Calculated properties

| crystal | space group | method | remark | longitudinal wave velocity vl [km/s] | transverse sound velocity [km/s] | characteristic Debye temperature Θ [K] | observed |
|---|---|---|---|---|---|---|---|
| tetragonal SrAuSi3 | I4mm | optB88-vdW | - | 4.60 | 2.46 | 301 | Debye temperature = 410 K (BaNiSn3 type, polycrystal, calorimetric, specific heat) |
| chalcopyrite copper iron disulfide | - | r2SCAN+D3 | D3 may have made this false | 5.32 | 2.47 | 316 | longitudinal speed of sound = 4.72 km/s (tetragonal chalcopyrite, ceramic, 300 K, ultrasonic 5 MHz transducer), transverse speed of sound = 2.536 km/s (tetragonal chalcopyrite, ceramic, 300 K, ultrasonic 5 MHz transducer), Debye temperature = 294 K (chalcopyrite) |
| rock-salt AgCl | Fm-3m | GGA-PBEsol | - | 3.37 | 1.15 | 138 | longitudinal speed of sound = 3.114 km/s (rock salt, 295 K, Hill average of single-crystal elastic constants, ultrasonic pulse), transverse speed of sound = 1.206 km/s (rock salt, 300 K, Hill average of single-crystal constants, ultrasonic pulse), Debye temperature = 180 K (calorimetric, Debye fit near T = 0.3 theta) |
| hexagonal DyCuGe | P63mc | LAK | - | 4.34 | 2.54 | 307 | - |
| hexagonal magnesium diboride | - | revPBE+D3 | - | 11.1 | 7.00 | 1073 | Debye temperature = 920 K (calorimetric, effective value from 300 K specific heat) |
| cubic Mg2Pb (dimagnesium plumbide) | Fm-3m | revPBE | - | 3.52 | 2.09 | 225 | Debye temperature = 244 K (300 K) |
| CdSiP2 | I-42d | LAK | - | 6.04 | 3.39 | 398 | Debye temperature = 282 K (chalcopyrite) |
| monoclinic K3Mo10O30 | C2/m | r2SCAN+D3 | - | 5.00 | 2.99 | 377 | K0.30MoO3 (alloy, C2/m): Debye temperature = 320 K (calorimetric, low-temperature specific heat) |